According to r²SCAN, CrNb₅ (space group Cmmm) has a cell parameter a of 4.690 angstrom, a unit-cell parameter b of 13.39 angstrom and a c-axis length of 3.240 angstrom.

In experiments on Mg4P6N12S (I-43m), a = 8.286 Å (diffraction). At the r²SCAN level, sodalite-type Mg₄P₆N₁₂S shows a cell parameter a of 8.285 angstrom.

At the r²SCAN level, Sn₄PdIr₂ (space group R-3m) shows a cell parameter a of 4.205 angstrom, a c-axis length of 28.25 angstrom, a density ρ of 11.12 g cm⁻³, an avg. NN distance rNN of 2.702 angstrom and a min. internuclear distance of 2.641 angstrom.

At the r²SCAN level, Ca_{Ta} (12-fold site) in Ta₃B₂ (space group P4/mbm) (sublattice concentration 1/18) shows a cell parameter a of 6.210 angstrom, a c-axis length of 3.302 angstrom, an avg. dopant–NN distance (12 neighbors) of 2.770 angstrom and an atomic volume change ΔΩ/Ω0 of 1.376 %.

At the r²SCAN level, Cd_{Cu} (site 1 of 4) in Cu₇PdPt₄ (space group P-3m1) (14.3% Cd doping) shows a cell parameter a of 2.735 angstrom, a c-axis length of 25.68 angstrom, an avg. dopant–NN distance (12 neighbors) of 2.827 angstrom and an atomic volume change ΔΩ/Ω0 of 4.457 %.

At the HSE level, Al_{In} (site 1 of 2) in In₂CdS₂Se₂ (space group C2) (sublattice concentration 1/10) shows a cell parameter a of 8.161 angstrom, a unit-cell parameter b of 11.38 angstrom, a c-axis length of 5.795 angstrom, an avg. dopant–NN distance (4 neighbors) of 2.342 angstrom and an atomic volume change ΔΩ/Ω0 of -1.527 %.

According to GGA-PBEsol, S substituting for O in UOTe (space group P4/nmm) (1 in 8) has a cell parameter a of 3.996 angstrom, a c-axis length of 7.408 angstrom, an avg. dopant–NN distance (4 neighbors) of 2.527 angstrom and an atomic volume change ΔΩ/Ω0 of 3.095 %.

According to r²SCAN, BiAu₂Pd₂ (space group P4/mbm) has a cell parameter a of 7.246 angstrom, a c-axis length of 3.597 angstrom, a density ρ of 14.35 g cm⁻³, an avg. NN distance rNN of 2.778 angstrom and a min. internuclear distance of 2.774 angstrom.

At the r²SCAN level, Ag_{Pd} in Al₃Pd₂Sc₃Si (space group P31m) (sublattice concentration 1/12) shows a cell parameter a of 7.109 angstrom, a c-axis length of 3.617 angstrom, an avg. dopant–NN distance (9 neighbors) of 2.832 angstrom and an atomic volume change ΔΩ/Ω0 of 0.368 %.

According to GGA-PBEsol, Cu substituting for Ni (site 3 of 4) in Fe3CoNi4 (space group R3m) (25% Cu) has a cell parameter a of 2.463 angstrom, a c-axis length of 48.69 angstrom, an avg. dopant–NN distance (12 neighbors) of 2.490 angstrom and an atomic volume change ΔΩ/Ω0 of 1.079 %.

According to GGA-PBEsol, S substituting for Te in AgAuTe (space group C2/m) (25% S) has a cell parameter a of 7.530 angstrom, a unit-cell parameter b of 6.676 angstrom, a c-axis length of 5.501 angstrom, an avg. dopant–NN distance (4 neighbors) of 2.493 angstrom and an atomic volume change ΔΩ/Ω0 of -2.010 %.

At the r²SCAN level, Ni₈CoFe₂Mn (space group P4/mmm) shows a cell parameter a of 3.521 angstrom and a c-axis length of 10.62 angstrom.

At the r²SCAN level, In_{Al} (site 1 of 2) in ordered Sc₀.₅Al₀.₅N (space group P3m1) (sublattice concentration 1/8) shows a cell parameter a of 3.336 angstrom, a c-axis length of 10.54 angstrom, an avg. dopant–NN distance (4 neighbors) of 2.150 angstrom and an atomic volume change ΔΩ/Ω0 of 2.510 %.

According to r²SCAN, Al₅Ru₆Mo (space group Immm) has a cell parameter a of 4.252 angstrom, a unit-cell parameter b of 6.003 angstrom and a c-axis length of 12.72 angstrom.

According to GGA-PBEsol, S_{Cl} in TiCs₂F₄Cl₂ (space group C2/m) (sublattice concentration 1/8) (remark: doubtful: the cells may differ in a second way, such as a distortion that only some of them made, so their differences needn't come from the stated change) has a cell parameter a of 11.18 angstrom, a unit-cell parameter b of 6.814 angstrom, a c-axis length of 7.372 angstrom and an atomic volume change ΔΩ/Ω0 of 7.080 %.

At the r2SCAN+D3(BJ) level, Bi substituting for Sn (site 3 of 5) in CdSn5O6 (space group P1) (1 in 15) shows a cell parameter a of 5.384 angstrom, a unit-cell parameter b of 5.872 angstrom, a c-axis length of 7.500 angstrom, an avg. dopant–NN distance (4 neighbors) of 2.238 angstrom and an atomic volume change ΔΩ/Ω0 of 0.379 %.